Simulation summary

Calculations on ordered Mg0.5Hg0.5O (space group R-3m) (+2.4% [0001] uniaxial strain) with DFT-r2SCAN yield an a of 3.178 angstrom, a c lattice constant of 18.56 angstrom, a ρ of 7.886 g/cm^3, a mean NN distance of 2.046 angstrom, a distance from O to its farthest first-shell neighbor of 2.126 angstrom and a mean ε_trans of -0.567 %.
Calculations on Ag2SbAlTe4 (space group I-4) with DFT-r2SCAN yield an a of 6.502 angstrom, a c lattice constant of 12.87 angstrom, a ρ of 5.342 g/cm^3 and a mean NN distance of 2.724 angstrom.
Calculations on Pt3Se8 (space group R-3) with DFT-r2SCAN yield an a of 8.768 angstrom, a c lattice constant of 10.43 angstrom, a ρ of 8.734 g/cm^3, a mean NN distance of 2.505 angstrom and an average distance d_avg from Se to the 3 nearest atoms of 2.526 angstrom.
Calculations on CuLiAuPSe4 (space group I-4) (+1.5% [001] uniaxial strain) with DFT-HSE06 yield an a of 5.726 angstrom, a c lattice constant of 10.97 angstrom, a ρ of 5.671 g/cm^3, a mean NN distance of 2.345 angstrom, a minimum distance from Cu to its nearest neighbors of 2.430 angstrom and a distance from Cu to its farthest first-shell neighbor of 2.430 angstrom.
Calculations on tetradymite-type Sb2SeTe2 (space group R-3m) (under 3 GPa) with r2SCAN+D3(BJ) yield an a of 4.133 angstrom, a c lattice constant of 29.11 angstrom, a ρ of 6.684 g/cm^3, a mean NN distance of 2.950 angstrom, a minimum distance from Sb to its nearest neighbors of 2.947 angstrom and a distance from Sb to its farthest first-shell neighbor of 2.962 angstrom. In experiments on Sb2SeTe2 (R-3m) at ambient pressure, a = 4.188, c = 29.937 Å (302 K, diffraction).
Calculations on In3N2P (space group P3m1) with DFT-r2SCAN yield an a of 3.736 angstrom, a c lattice constant of 18.43 angstrom, a ρ of 6.016 g/cm^3, a mean NN distance of 2.246 angstrom, a minimum distance from In to its nearest neighbors of 2.163 angstrom and a distance from In to its farthest first-shell neighbor of 2.509 angstrom.
With DFT-r2SCAN, we obtain for Cd2ZnC3N6 (space group C2/m) an a of 5.966 angstrom, a lattice parameter b of 10.34 angstrom, a c lattice constant of 5.173 angstrom, a ρ of 4.622 g/cm^3, a mean NN distance of 1.497 angstrom and a β (conventional cell) of 112.5 deg.
Calculations on Sn4SSe2Te (space group C2/m) with DFT-r2SCAN yield an a of 14.29 angstrom, a lattice parameter b of 4.283 angstrom, a c lattice constant of 7.347 angstrom, a ρ of 5.929 g/cm^3, a mean NN distance of 2.967 angstrom and a β (conventional cell) of 99.28 deg.
Calculations on wurtzite BeTe (space group P63mc) with DFT-r2SCAN yield an a of 3.989 angstrom, a c lattice constant of 6.590 angstrom, a ρ of 4.996 g/cm^3, a mean NN distance of 2.449 angstrom and a shortest interatomic distance involving Be of 2.449 angstrom. Measurements on BeTe (F-43m) find a density of 5.09 g/cm³.
With DFT-HSE06, we obtain for Zn3CdSe2Te2 (space group R3m) an a of 4.253 angstrom, a c lattice constant of 42.12 angstrom, a ρ of 5.449 g/cm^3, a mean NN distance of 2.566 angstrom, a minimum distance from Te to its nearest neighbors of 2.631 angstrom and a distance from Te to its farthest first-shell neighbor of 2.753 angstrom.
Calculations on ordered Sn0.25Ge0.75Te (space group P3m1) with rVV10 yield an a of 8.241 angstrom, a c lattice constant of 4.539 angstrom, a ρ of 5.269 g/cm^3 and a mean NN distance of 2.843 angstrom.
With DFT-r2SCAN, we obtain for Mg6Ni3RhCo2 (space group Immm) (-2% (001) biaxial strain) an a of 4.179 angstrom, a lattice parameter b of 5.912 angstrom, a c lattice constant of 12.94 angstrom, a ρ of 5.636 g/cm^3, a mean NN distance of 2.555 angstrom and a minimum distance from Mg to its nearest neighbors of 2.545 angstrom.
Calculations on SnIn2MgAs4 (space group I-42m) (+0.5% (001) biaxial strain) with DFT-HSE06 yield an a of 6.131 angstrom, a c lattice constant of 12.00 angstrom, a ρ of 4.950 g/cm^3, a mean NN distance of 2.628 angstrom, a minimum distance from Mg to its nearest neighbors of 2.626 angstrom and a distance from Mg to its farthest first-shell neighbor of 2.626 angstrom.
Calculations on ZrBaN2 (space group P4/nmm) with DFT-r2SCAN yield an a of 4.170 angstrom, a c lattice constant of 8.402 angstrom, a ρ of 5.831 g/cm^3, a mean NN distance of 2.236 angstrom, a minimum distance from N to its nearest neighbors of 1.991 angstrom and a distance from N to its farthest first-shell neighbor of 2.211 angstrom. Experiment gives ZrBaN2 (P4/nmm) a = 4.161, c = 8.392 Å (powder, diffraction).
Calculations on Cu4SrAs2 (space group R-3m) with DFT-r2SCAN yield an a of 4.157 angstrom, a c lattice constant of 23.62 angstrom, a ρ of 6.931 g/cm^3 and a mean NN distance of 2.538 angstrom. Experimentally, it has a = 4.203, c = 23.452 Å (diffraction).
With DFT-r2SCAN, we obtain for SnTaBa2O6 (space group P4/mmm) (under 16 GPa) an a of 4.015 angstrom, a c lattice constant of 8.071 angstrom, a ρ of 8.553 g/cm^3, a mean NN distance of 2.168 angstrom, a minimum distance from O to its nearest neighbors of 1.987 angstrom and a distance from O to its farthest first-shell neighbor of 2.008 angstrom.
Calculations on Na2KCsTe2 (space group P-3m1) with DFT-PBEsol yield an a of 5.349 angstrom, a c lattice constant of 8.825 angstrom, a ρ of 3.593 g/cm^3 and a mean NN distance of 3.313 angstrom.
With DFT-r2SCAN, we obtain for ZnBeO2 (space group I-42d) an a of 4.264 angstrom, a c lattice constant of 7.932 angstrom, a ρ of 4.901 g/cm^3, a mean NN distance of 1.739 angstrom, a minimum distance from Be to its nearest neighbors of 1.661 angstrom and a distance from Be to its farthest first-shell neighbor of 1.661 angstrom.
Calculations on Au3Zn2 (space group C2/m) with DFT-PBEsol yield an a of 4.623 angstrom, a lattice parameter b of 14.79 angstrom, a c lattice constant of 3.024 angstrom, a ρ of 15.29 g/cm^3, a mean NN distance of 2.691 angstrom and an average distance d_avg from Au to the 12 nearest atoms of 2.838 angstrom.
With DFT-r2SCAN, we obtain for ScAlN2 (space group P-4m2) (at 2 GPa) an a of 3.249 angstrom, a c lattice constant of 4.646 angstrom, a ρ of 3.385 g/cm^3, a mean NN distance of 1.962 angstrom, a minimum distance from Sc to its nearest neighbors of 2.076 angstrom and a distance from Sc to its farthest first-shell neighbor of 2.076 angstrom.
With DFT-PBEsol, we obtain for WC-type NbN (space group P-6m2) an a of 2.935 angstrom, a c lattice constant of 2.857 angstrom, a ρ of 8.331 g/cm^3, a mean NN distance of 2.216 angstrom and an average distance d_avg from Nb to the 6 nearest atoms of 2.216 angstrom. Experimentally, it has a = 2.95, c = 2.772 Å (WC type, N-deficient, NbN0.80-NbN0.90). Experimentally, NbN (rock-salt (B1), Fm-3m) has a density of 8.48 g/cm³ (theoretical density from lattice constant).
With r2SCAN+D3(BJ), we obtain for PtSnS2Se2 (space group C2/m) an a of 13.32 angstrom, a lattice parameter b of 3.670 angstrom, a c lattice constant of 6.347 angstrom, a ρ of 6.384 g/cm^3, a mean NN distance of 2.476 angstrom and a β (conventional cell) of 116.0 deg.
With DFT-r2SCAN, we obtain for W2GeP (space group Cmm2) an a of 4.513 angstrom, a lattice parameter b of 4.519 angstrom, a c lattice constant of 5.703 angstrom, a ρ of 13.46 g/cm^3, a mean NN distance of 2.531 angstrom and an average distance d_avg from Ge to the 14 nearest atoms of 2.842 angstrom.
With DFT-HSE06, we obtain for Li2O (space group Pnma) (-0.8% [100] uniaxial strain) an a of 5.005 angstrom, a lattice parameter b of 3.088 angstrom, a c lattice constant of 5.825 angstrom, a ρ of 2.204 g/cm^3, a mean NN distance of 1.936 angstrom and a minimum distance from O to its nearest neighbors of 1.934 angstrom. Measurements on unstrained Li2O (fluorite, Fm-3m) find a density of 2.01 g/cm³ (X-ray).